DFT results

| formula | space group | case | method | result | experiment |
|---|---|---|---|---|---|
| wurtzite BP | No. 186 | pressure: 8 GPa | PET-OMAD-S (machine-learned potential) | volume 11.1 Å^3/atom | BP (F-43m) at ambient pressure: volume = 11.77 Å³/atom (diffraction) |
| stishovite (SiO2) | P42/mnm | at 4 GPa | rigid-ion Morse (force field) | volume 8.2 Å^3/atom | SiO2 (P42/mnm) at ambient pressure: volume = 7.75 Å³/atom (diffraction) |
| As2Cd | No. 98 | - | PBEsol | lattice parameter along the a axis 7.957 Å; c-axis length 4.674 Å; theoretical density 5.886 g/cm³; mean NN distance 2.533 Å; shortest bond length from Cd to its first coordination sphere 2.692 Å; maximum distance from Cd to its first-shell neighbors 2.692 Å | a = 7.954, c = 4.678 Å (tetragonal, 300 K), density = 5.8 g/cm³ (directly measured) |
| Al2AsInN2 | No. 119 | - | PET-OMat-S (machine-learned potential) | lowest zone-centre optic mode frequency (negative when imaginary) 122.7 1/cm | - |
| IrCuGa2 | P4/mmm | on the lattice of IrCuAl2 | WC | DOS near EF (about ±0.2 eV) 0.330 states/eV per atom; average Fermi velocity 5.469 10⁵ m/s | - |
| CrB-type BNi | - | - | PBEsol | electron-phonon coupling constant λ 0.225; 300 K electron mean free path 11.63 nm | - |
| hcp Ag | No. 194 | hexagonal close-packed starting structure | PBE | volume 17.9 Å^3/atom | volume = 17.81 Å³/atom (diffraction) |
| B2NP | P3m1 | +1.6% uniaxial strain along [1-100] | PET-OMAD-S (machine-learned potential) | volume 8.8 Å^3/atom | - |
| zinc-blende SeZn | - | - | PBEsol | volume 22.3 Å^3/atom | volume = 22.76 Å³/atom (diffraction) |
| GaTiY | No. 129 | - | PET-OMat-S (machine-learned potential) | incompressibility 70 GPa | - |
| antifluorite Na2Se | Fm-3m | -1% biaxial strain in the (110) plane | LDA | volume 24.4 Å^3/atom | unstrained Na2Se (Fm-3m): volume = 26.31 Å³/atom (diffraction) |
| AgAl2Cu | No. 187 | - | LDA | DOS near EF (about ±0.2 eV) 0.255 states/eV per atom; average Fermi velocity 8.211 10⁵ m/s | - |
| GeLi2Zn | No. 216 | - | r2SCAN | Hill shear modulus 46.33 GPa; Young's modulus (Voigt–Reuss–Hill average) 108.2 GPa; elastic modulus C11 91.83 GPa; elastic modulus C12 35.38 GPa; elastic modulus C44 64.57 GPa | - |
| tetragonal BaO2 | No. 139 | pressure: 5 GPa | LDA | calculated minimum direct band gap 1.941 eV | - |
| HfN4Zr3 | No. 123 | - | HSEsol | calculated energy gap 0.00 eV | - |
| TiNi2Sn | Fm-3m | - | PBEsol | formation energy -0.50 eV per atom | formation enthalpy = -187 kJ/mol (298 K, direct reaction calorimetry) |
| C15 HfZn2 | No. 227 | (001) in-plane biaxial strain of -0.8% | PBEsol | theoretical density 10.97 g/cm³; mean NN distance 2.684 Å; shortest bond length from Zn to its first coordination sphere 2.536 Å; maximum distance from Zn to its first-shell neighbors 2.555 Å; lattice strain Δd/d0 of the (001) planes 0.634 % | - |
| zinc-blende BN | - | +3.6% [001] uniaxial strain, lateral dimensions fixed | GW (G₀W₀@PBE) | calculated minimum direct band gap 10.65 eV | BN (hexagonal (layered), P63/mmc): smallest direct gap = 6.42 eV (film, 300 K, photocurrent excitation spectroscopy) |
| ZrPdSi | F-43m | - | GW (G₀W₀@PBEsol) | calculated energy gap 1.05 eV | - |
| LuS2Ta | No. 187 | - | PBEsol | formation energy -1.06 eV per atom | - |
| Zr3Al | Pm-3m | at 4 GPa | LDA | DOS near EF (about ±0.2 eV) 0.667 states/eV per atom; average Fermi velocity 3.794 10⁵ m/s | - |
| GaB2P3 | I-4m2 | - | PET-MAD-S 1.6 (machine-learned potential) | elastic modulus C44 127.6 GPa; isotropic Poisson ratio (VRH) 0.192; empirical Vickers hardness estimate 15.80 GPa; longitudinal acoustic velocity (polycrystalline average) 8.740 km s⁻¹; polycrystalline shear wave velocity 5.396 km s⁻¹; Debye characteristic temperature from elastic data 732.0 K | - |
| zinc-blende ZnS | F-43m | -2% biaxial strain in the (001) plane | PBEsol | Hill shear modulus 34.10 GPa; Young's modulus (Voigt–Reuss–Hill average) 90.36 GPa; ΔE vs. the undeformed cell 5.373 meV atom⁻¹; isotropic Poisson ratio (VRH) 0.325; longitudinal acoustic velocity (polycrystalline average) 5.532 km s⁻¹ | unstrained ZnS (F-43m): Poisson's ratio = 0.32 (polycrystal, 298 K, multispectral grade, vapor deposited); unstrained ZnS (cubic, F-43m): shear modulus = 33 GPa (293 K, polycrystal average from single-crystal data); unstrained ZnS (sphalerite, F-43m): longitudinal speed of sound = 5.38 km/s (isotropic polycrystalline average); unstrained ZnS (zinc blende, F-43m): Young's modulus = 74.5 GPa |
| antifluorite Rb2S | - | - | LDA | calculated minimum direct band gap 2.430 eV | - |
| As2CaMg2 | No. 164 | - | GW (G₀W₀@PBE) | calculated minimum direct band gap 2.463 eV | - |
| zinc-blende CdTe | - | (110) in-plane biaxial strain of -1% | r²SCAN+D4 | calculated minimum direct band gap 1.185 eV | unstrained CdTe (zincblende, F-43m): band gap = 1.56 eV (300 K) |
| rock-salt ClLi | - | - | PBE0 | calculated energy gap 8.66 eV | band gap = 9.4 eV (rock salt, mostly low-temperature values) |
| NiPd | I41/amd | - | PBEsol | net magnetic moment μ 0.52 μ_B/atom | - |
| zinc-blende AlP | - | (001) in-plane biaxial strain of -0.5% | PBEsol | calculated energy gap 1.41 eV | unstrained AlP (F-43m): band gap = 2.4 eV (300 K) |
| zinc-blende AsGa | - | pressure: 1.5 GPa | PBE+D3 | calculated energy gap 0.49 eV | AsGa (zincblende, F-43m) at ambient pressure: band gap = 1.4 eV |
| GaAlN2 | R3m | at 4.5 GPa | PBEsol | effective mass of electrons 0.23 m0 | - |
| TaVN | P3m1 | - | r2SCAN | Debye characteristic temperature from elastic data 495.1 K | - |